When AgAlCl4 (P-42c) is calculated with PBEsol0, the computed smallest direct gap is 5.871 eV.

In experiments on unstrained Cu2O (Pn-3m), the band gap is 2.0 eV (bulk). We ran DFT-PBE on cuprite (Cu₂O) ((110) biaxial strain, ε = +1.6%) and found that its computed smallest direct gap is 0.403 eV.

In the lab, Ga1.5In0.5O3 (alloy, monoclinic beta-Ga2O3 type (dominant), C2/m) shows a band gap of 4.55 eV (film). We ran WC on ordered Ga₁.₅In₀.₅O₃ (Cm) and found that its computed smallest direct gap is 1.686 eV.

When ordered Ge₀.₅Si₀.₅O₂ (P6₃) (under 12 GPa) is calculated with PBE0@PBE, the computed smallest direct gap is 7.390 eV.

We ran HSE06@PBE on ordered AlAs₀.₅Sb₀.₅ (R3m) (-1.5% [0001] uniaxial strain) and found that its computed smallest direct gap is 1.092 eV.

When InLiH2F2 (R3m) is calculated with HSE06@PBE, the computed smallest direct gap is 4.104 eV.

In experiments on unstrained AlN (hexagonal, P63mc), the band gap is 5.9 eV (293 K). When wurtzite AlN (P63mc) (-0.75% uniaxial strain along [11-20]) is calculated with DFT-HSE06, the computed smallest direct gap is 5.612 eV.

As measured, unstrained SiO2 (P42/mnm) has an optical gap of 8.75 eV (single crystal, 290 K, optical absorption threshold). We ran HSE06@PBE on SiO2 (Ima2) (+1% uniaxial strain along [100]) and found that its computed smallest direct gap is 7.704 eV.

Measurements on unstrained Nb2O5 (orthorhombic, Pbam) find a band gap of 3.5 eV. We ran DFT-HSE06 on Nb2O5 (Pbam) (+0.75% biaxial strain in the (001) plane) and found that its computed smallest direct gap is 3.916 eV.

As measured, unstrained RuS2 (Pa-3) has a smallest direct gap of 1.85 eV. We ran TPSS on pyrite-type RuS₂ (Pa3̄) ((001) biaxial strain, ε = +1.5%) and found that its computed smallest direct gap is 1.023 eV.

When Zn₃S₂Se (C222) (+2.4% [010] uniaxial strain, lateral dimensions fixed) is calculated with HSE06@PBE, the computed smallest direct gap is 1.784 eV.

We ran HSE06@PBE on Sr₃Zr₂SnO₉ (P4/mmm) and found that its computed smallest direct gap is 4.983 eV.